{"formula": "Mg4ZnO5", "sg": "I4/m", "xc": "r2SCAN", "volume [Å³/atom]": 9.4}
{"formula": "WMn2Co4Si", "sg": "P4/mmm, no. 123", "xc": "r2SCAN", "volume [Å³/atom]": 11.9}
{"formula": "YMnRh2", "sg": "Fm-3m, no. 225", "xc": "r2SCAN", "volume [Å³/atom]": 16.9}
{"formula": "La3MnPO3Te", "sg": "P4/nmm, no. 129", "xc": "r2SCAN", "volume [Å³/atom]": 20.6}
{"formula": "BaGe(BO3)2", "sg": "R-3, no. 148", "xc": "PBE", "volume [Å³/atom]": 12.1}
{"formula": "μ-Nb6Ni7", "xc": "PBE", "volume [Å³/atom]": 14.0}
{"formula": "Ca5Fe3O10", "sg": "P4/mmm, no. 123", "xc": "r2SCAN", "volume [Å³/atom]": 12.1}
{"formula": "Ce3TlN", "sg": "Pm-3m, no. 221", "xc": "r2SCAN", "volume [Å³/atom]": 25.0}
{"formula": "Li3Rh5Ir4", "sg": "Imm2, no. 44", "xc": "PBE", "volume [Å³/atom]": 13.7}
{"formula": "zircon-type scandium orthovanadate", "xc": "r²SCAN+rVV10", "volume [Å³/atom]": 11.6, "experimental value": "volume = 11.72 Å³/atom (diffraction)"}
{"formula": "K2GdInSe4", "sg": "I-42m, no. 121", "xc": "r²SCAN+rVV10", "volume [Å³/atom]": 28.2}
{"formula": "Rb2CuInCl6", "sg": "Fm-3m, no. 225", "xc": "HSEsol", "volume [Å³/atom]": 25.2}
{"formula": "NaCu4Te3", "sg": "P-6m2, no. 187", "xc": "r2SCAN", "volume [Å³/atom]": 22.1}
{"formula": "PdSeS", "sg": "Pc", "xc": "vdW-DF3-opt2", "volume [Å³/atom]": 20.4}
{"formula": "TcAsP3", "sg": "P-1, no. 2", "xc": "r2SCAN", "volume [Å³/atom]": 16.8}
{"formula": "FeCrO2(OH)2", "sg": "Cc, no. 9", "xc": "r²SCAN+U", "volume [Å³/atom]": 8.1}
{"formula": "Nb2Mo3O14", "sg": "Cm, no. 8", "xc": "r2SCAN", "volume [Å³/atom]": 14.1}
{"formula": "NaCl-type lanthanum monobismuthide", "xc": "r²SCAN+rVV10", "volume [Å³/atom]": 36.4}
{"formula": "K2Tl2Ni3Cl10", "sg": "C2/m, no. 12", "xc": "r²SCAN+U", "volume [Å³/atom]": 24.9}
{"formula": "Mg3MnO4", "sg": "R-3m, no. 166", "xc": "r²SCAN+U", "volume [Å³/atom]": 9.7}
{"formula": "GdPaIr4", "sg": "F-43m, no. 216", "xc": "r2SCAN", "volume [Å³/atom]": 17.9}
{"formula": "Na2HgS2", "sg": "C2/m", "xc": "r²SCAN+rVV10", "volume [Å³/atom]": 24.1}
{"formula": "TlOsOBr4", "sg": "C2/m, no. 12", "xc": "vdW-DF3-opt2", "volume [Å³/atom]": 24.5}
{"formula": "HoAu4", "sg": "P21/m, no. 11", "xc": "PBE", "volume [Å³/atom]": 19.5, "experimental value": "HoAu4 (I4/m): volume = 18.48 Å³/atom (diffraction)"}
{"formula": "Sr4Cu3ScO8", "sg": "P4/mnc, no. 128", "xc": "r2SCAN", "volume [Å³/atom]": 14.4}
{"formula": "Cs2MgPdF6", "sg": "I4/mmm", "xc": "r²SCAN+rVV10", "volume [Å³/atom]": 16.6}
{"formula": "Tl2HfBr6", "sg": "Fm-3m", "xc": "PBE", "volume [Å³/atom]": 34.6}
{"formula": "iron(IV) fluoride", "sg": "Im-3, no. 204", "xc": "PBE", "volume [Å³/atom]": 16.1}
{"formula": "HgRhF6", "sg": "R-3, no. 148", "xc": "r2SCAN", "volume [Å³/atom]": 14.0}
{"formula": "BaPb2F6", "sg": "P3", "case": "no spin", "xc": "PBE0", "volume [Å³/atom]": 16.7}
{"formula": "GdThPd2", "sg": "Amm2, no. 38", "xc": "r2SCAN", "volume [Å³/atom]": 23.7}
{"formula": "TmAgTe2", "sg": "P-421m", "xc": "HSEsol", "volume [Å³/atom]": 27.8}